Calculated properties

crystal  space group  case  functional  remark  result  experiment
Pt<sub>2</sub>LaSrSb<sub>2</sub>  P-3m1  -  DFT-PBEsol  -  density of states within about 0.2 eV of the Fermi energy 0.492 states/eV per atom; Voigt–Reuss–Hill shear modulus 27.81 GPa; Hill-averaged Young's modulus 74.56 GPa; second-order elastic constant C<sub>11</sub> 154.1 GPa; second-order elastic constant C<sub>12</sub> 107.8 GPa; second-order elastic constant C<sub>13</sub> 47.04 GPa  -
chalcopyrite SnMgP<sub>2</sub>  -  -  DFT (r2SCAN)  -  mass per unit volume 3.412 g/cm3; average nearest-neighbor distance 2.525 Å; unit-cell edge length a 5.893 Å; cell parameter along the c axis 11.49 Å; ⟨d<sub>NN</sub>⟩ (Sn site, 4-fold coordination) 2.519 Å  -
BiScBa<sub>2</sub>O<sub>6</sub>  R-3  -  M05-2X  -  calculated energy band gap 7.0 eV  -
FrCs<sub>2</sub>I<sub>3</sub>Cl<sub>6</sub>  C2/m  -  PET-MAD-S 1.6 (machine-learned potential)  -  formation enthalpy -1.4 eV atom⁻¹  -
Sn<sub>3</sub>Si<sub>2</sub>C<sub>3</sub>  Fmm2  -  PET-MAD-S 1.6 (machine-learned potential)  -  lowest Γ-point phonon frequency excluding acoustic modes (imaginary reported as negative) -144.3 cm-1  -
Pt<sub>2</sub>Ge<sub>3</sub>S<sub>2</sub>Se<sub>3</sub>  R3m  at 0.5 GPa  DFT (r2SCAN)  -  mean atomic volume 19 Å3/atom  -
MoNiF<sub>6</sub>  R-3  -  DFT-PBEsol  without LO-TO splitting  highest Γ-point phonon frequency 561 cm-1  -
GeS2  Cmc21  -  DD-RSH-CAM+SOC  -  calculated energy band gap 1.5 eV  GeS2 (amorphous, glass): optical gap 3.2 eV (approximate)
L12 FePt3  Pm-3m  -1.6% biaxial strain in the (001) plane  PBEsol+DMFT  not the ground state  largest persistent d-electron local moment in the paramagnet 2.882 μB; largest instantaneous d-electron local moment 3.025 μB  -
MgRbAs  P4/nmm  -  PBEsol+D3  -  m<sub>e</sub>* 0.13 m₀  -
Ca2LaS3  P-3m1  -  r2SCAN+SOC  -  formation enthalpy -2.4 eV atom⁻¹  -
HgMnSSe  Cm  -  hybrid DFT (HSE06)  not the ground state  calculated energy band gap 0.9 eV  -
HfCo<sub>2</sub>Si<sub>2</sub>  I4/mmm  +1.2% shear strain between [100] and [001]  DFT-PBEsol  -  density of states within about 0.2 eV of the Fermi energy 0.506 states/eV per atom; energy difference ΔE with respect to the unstrained lattice 0.705 meV atom⁻¹; τ<sub>shear</sub> 1.452 GPa  -
HfZr2TiN4  Pmm2  -  PET-OMat-S (machine-learned potential)  -  Voigt–Reuss–Hill shear modulus 134.9 GPa; Hill-averaged Young's modulus 341.2 GPa; Hill-averaged Poisson ratio 0.265; v<sub>L</sub> (polycrystal) 7.075 km s⁻¹; S-wave velocity of the polycrystalline material 4.001 km s⁻¹; Debye temperature Θ<sub>D</sub> from the average sound velocity 587.7 K  -
SrO<sub>2</sub>  C2/c  -0.75% biaxial strain in the (001) plane  DFT-PBEsol  without LO-TO splitting  highest Γ-point phonon frequency 895 cm-1  unstrained SrO2 (I4/mmm): highest zone-centre phonon 865 cm⁻¹ (powder, Raman)
Al<sub>2</sub>PtBa  R3m  -  DFT (r2SCAN)  -  mean atomic volume 26 Å3/atom  -